{"formula": "Al₂NP", "sg": "P3m1", "xc": "optB86b-vdW", "remark": "without LO-TO splitting", "highest zone-center phonon frequency [cm⁻¹]": 638}
{"formula": "ordered CoPtSi₀.₅Ge₀.₅", "sg": "Pm", "xc": "vdW-DF-cx", "net magnetic moment [μB per atom]": 0.17}
{"formula": "NbWS₄", "sg": "R3m", "case": "at a pressure of 1.5 GPa", "xc": "PBE+D3(BJ)", "density of states within about 0.2 eV of the Fermi level [states/eV per atom]": 0.403}
{"formula": "otavite (CdCO3)", "sg": "R-3c", "xc": "DFT-PBEsol", "volume [Å³ per atom]": 11.4, "experimental value": "volume 11.39 Å³/atom (diffraction)"}
{"formula": "BN", "sg": "Fm3̄m", "xc": "r2SCAN+rVV10", "shear modulus (Hill average) [GPa]": 331.3, "Young's modulus (Hill average) [GPa]": 778.8, "energy relative to the R3m structure [meV/atom]": 1884, "Poisson's ratio (Hill average)": 0.175, "experimental value": "BN (cubic, F-43m): shear modulus 409 GPa, Poisson's ratio 0.12 (polycrystal, 298 K); BN (hexagonal, P63/mmc): Young's modulus 85.22 GPa (ceramic, 297 K, hot-pressed, 97% BN, parallel to molding pressure)"}
{"formula": "ordered TaWSe₂.₅Te₁.₅", "sg": "P3m1", "case": "under biaxial strain of +1.5% in the (0001) plane", "xc": "rev-vdW-DF2", "strain normal to the (0001) plane [%]": -0.616}
{"formula": "GaS", "case": "atomically thin sheet, +1.5% equibiaxial in-plane strain", "xc": "DFT (LDA)", "theoretical band gap [eV]": 1.86}
{"formula": "AgScF₄", "sg": "P4/mmm", "case": "at a pressure of 4 GPa", "xc": "PET-OMat-S (machine-learned potential)", "volume [Å³ per atom]": 16.6}
{"formula": "MgIr₂O₄", "sg": "Fd3̄m", "xc": "DFT-PBE", "remark": "without LO-TO splitting", "highest zone-center phonon frequency [cm⁻¹]": 545}
{"formula": "ZrNI", "case": "atomically thin sheet", "xc": "DFT-PBEsol", "electron affinity [eV]": 4.42}
{"formula": "Ti3C2", "sg": "R3m", "case": "+2% biaxial strain in the (0001) plane", "xc": "PET-OMat-S (machine-learned potential)", "energy relative to the unstrained cell [meV/atom]": 11.79, "mean in-plane stress, positive in tension [GPa]": 7.634}
{"formula": "ZrNbC2", "sg": "R-3m", "xc": "MACE-MPA-0 (machine-learned potential)", "formation energy [eV per atom]": -0.75}
{"formula": "CdZn₂O₃", "sg": "C2", "xc": "SevenNet-l3i5 (machine-learned potential)", "volume [Å³ per atom]": 13.8}
{"formula": "Heusler TiRu₂Al", "xc": "DFT-PBEsol", "volume [Å³ per atom]": 13.7}
{"formula": "W3MoS8", "sg": "Imm2", "case": "-3% uniaxial strain along [100], other dimensions held", "xc": "PBE+D3(BJ)", "remark": "doubtful", "mean electron effective mass [electron masses]": 0.48}
{"formula": "Ni₂InSb", "sg": "Pmn2₁", "xc": "DFT (LDA)", "volume [Å³ per atom]": 15.6}
{"formula": "La₂YAl₃O₉", "sg": "P4/mmm", "case": "under biaxial strain of -0.75% in the (001) plane", "xc": "DFT-PBE", "mean electron effective mass [electron masses]": 0.53}
{"formula": "Zr₂Ag", "sg": "I4/mmm", "xc": "DFT (LDA)", "remark": "without LO-TO splitting", "highest zone-center phonon frequency [cm⁻¹]": 204}
{"formula": "VZrSe₄", "sg": "P6̄m2", "case": "with the lattice vectors of VReSe₄", "xc": "rev-vdW-DF2", "theoretical band gap [eV]": 0.00}
{"formula": "ordered Sc₀.₂₅In₀.₂₅Al₀.₅N", "sg": "I4̄", "case": "+2.4% [001] uniaxial strain", "xc": "DFT-PBEsol", "mean transverse strain [%]": -0.905}
{"formula": "CoNi₇Ge₄Si₄", "sg": "Pm", "case": "under biaxial strain of +2% in the (010) plane", "xc": "DFT (r2SCAN)", "longest distance from Si to its first shell of neighbours [Å]": 2.716, "strain normal to the (010) plane [%]": -3.238}
{"formula": "Mn₃ZnN", "sg": "Pm3̄m", "case": "under biaxial strain of -3% in the (001) plane", "xc": "DFT (LDA)", "net magnetic moment [μB per atom]": 0.57}
{"formula": "cubic BaSnO₃", "sg": "Pm3̄m", "case": "-1% [111] uniaxial strain", "xc": "CHGNet 0.3.0 (machine-learned potential)", "remark": "without LO-TO splitting", "highest zone-center phonon frequency [cm⁻¹]": 531, "experimental value": "BaSnO3 (cubic perovskite, Pm-3m): highest zone-centre phonon 723 cm⁻¹ (single crystal, LO3 mode, flux-grown, far-IR spectroscopy)"}
{"formula": "Cs2SnI6", "sg": "Fm-3m", "case": "-2.25% uniaxial strain along [111], other dimensions held", "xc": "DFT-PBE", "energy relative to the unstrained cell [meV/atom]": 1.140, "uniaxial stress, positive in tension [GPa]": -0.337}
{"formula": "K₃N", "sg": "P6₃/mmc", "xc": "DFT (LDA)", "lattice constant a [Å]": 4.976, "lattice constant c [Å]": 8.592, "density [g/cm³]": 2.367, "mean distance to the nearest neighbour [Å]": 2.797}
{"formula": "rutile TiO₂", "case": "at a pressure of 7.5 GPa", "xc": "DFT-PBE", "volume [Å³ per atom]": 10.3, "experimental value": "TiO2 (P42/mnm) at ambient pressure: volume 10.41 Å³/atom (diffraction)"}
{"formula": "LiBiO3", "sg": "C2/c", "xc": "PBE0@PBE", "theoretical smallest direct gap [eV]": 2.821, "experimental value": "LiBiO3 (Pccn): band gap 1.63 eV"}
{"formula": "Co₂NCl", "sg": "P3m1", "case": "with the lattice vectors of Co₂NBr", "xc": "DFT-PBEsol", "remark": "doubtful", "net magnetic moment [μB per atom]": 0.27}
{"formula": "ordered Hf₀.₅Zr₀.₅SeTe", "case": "atomically thin sheet, +6% uniaxial strain along the shortest lattice vector, other dimensions fixed", "xc": "DFT-PBE", "electron affinity [eV]": 4.99}
{"formula": "rock-salt VO", "sg": "Fm-3m", "xc": "AM05", "remark": "not the ground state; doubtful: the cell is unstable against strain in DFT", "elastic constant C11 [GPa]": 502.1, "elastic constant C12 [GPa]": 156.1, "elastic constant C44 [GPa]": -76.72}
{"formula": "Si", "xc": "PW91", "longitudinal speed of sound in a polycrystal [km/s]": 8.706, "transverse speed of sound in a polycrystal [km/s]": 5.254, "elastic Debye temperature [K]": 632.6, "experimental value": "longitudinal speed of sound 8.433 km/s (diamond structure), transverse speed of sound 5.34 km/s, Debye temperature 625 K (diamond, mean value)"}
{"formula": "MnP-type NiGe", "xc": "DFT-PBEsol", "volume [Å³ per atom]": 13.1, "experimental value": "volume 13.40 Å³/atom (diffraction)"}